Simulation summary

Formula  Space group  Case  Functional  Remark  Volume [Å3/atom]  measured
AuZn2Pb  P4/mmm  -  SCAN  -  19.5  -
Fe14CoNi  #139  ε_biax = -1% in the (001) plane  MEAM (force field)  -  11.6  -
KSbF6  #225  +1% strain applied along the [001] axis  LDA  -  21.3  -
Ca2MgPt4Ge3  #115  ε_biax = -3% in the (110) plane  PBEsol  -  18.6  -
In5P2Bi2Sb  #5  ε_biax = +0.75% in the (001) plane  SG4  -  31.7  -
rock-salt VN  Fm-3m  at 16 GPa  LDA  -  7.9  VN (Fm-3m) at ambient pressure: volume = 8.79 Å³/atom (diffraction)
C17H22O5S  #1  at 1.5 GPa  r2SCAN+D3(BJ)  doubtful: the cell isn't fully relaxed  8.0  C17H22O5S (P1) at ambient pressure: volume = 9.11 Å³/atom (100 K, diffraction)
SnO  Pmn21  -  r2SCAN+D3(BJ)  -  19.2  SnO (P4/nmm): volume = 17.48 Å³/atom (diffraction)
Ba3P2O2Te6  #164  -  MACE-MPA-0 (machine-learned potential)  -  34.7  -
CrS  #194  -  PBEsol  not the ground state  13.4  volume = 14.81 Å³/atom (diffraction)
P  Pm-3m  at 5 GPa  LDA  -  13.5  P (Cmce) at ambient pressure: volume = 19.03 Å³/atom (293 K, diffraction)
WGaBr6  #216  -  r2SCAN+SOC  -  33.5  -
Os4O5  #63  -  PET-OMat-S (machine-learned potential)  -  12.7  -
C6N6O3  P21  -  rVV10  -  12.7  -
SnBr2I2  #15  -  rev-vdW-DF2  -  40.2  -
Hg2Ge2SeS  #25  -  PBEsol  -  23.8  -
C2N2Te3  #62  -  r2SCAN+rVV10  -  25.2  -
YZnPb  P63/mmc  -2.25% biaxial strain in the (11-20) plane  r2SCAN  -  23.4  -
Cu2AgSn6  #12  -  SevenNet-l3i5 (machine-learned potential)  -  23.2  -
MoNiAg2Al6  #38  -3% strain applied along the [100] axis  PBEsol  -  14.7  -
NaCl-type KBr  -  +3% strain applied along the [111] axis  PET-MAD-S 1.6+D3(BJ) (machine-learned potential)  -  35.4  unstrained KBr (Fm-3m): volume = 35.94 Å³/atom (diffraction)
MoAg  #51  -  PBEsol  -  15.8  -
Cd2ZnS2Te  #156  +0.75% strain applied along the [1-100] axis  LDA  -  24.6  -
InAlPAs  #25  -  PET-OMat-S (machine-learned potential)  -  24.8  -
MgAl2SiO6  #148  -  r2SCAN+rVV10  -  8.8  -
TaCoNi2Al4  P4/mmm  -  PET-OMat-S (machine-learned potential)  -  13.3  -
MnFePtNi5  #123  -  PET-OMat-S (machine-learned potential)  -  11.8  -
Zr4GaB  #124  at 10 GPa  PBEsol  -  16.6  -
Ru4Co2PdNi  #38  -  PBEsol  -  12.4  -
YCu2Sb  P63/mmc  -  MS0  -  18.3  -
WNbSi4C6  #156  -  SevenNet-0 (machine-learned potential)  -  11.5  -
SrFeBi2O6  #146  -  r2SCAN  -  14.7  -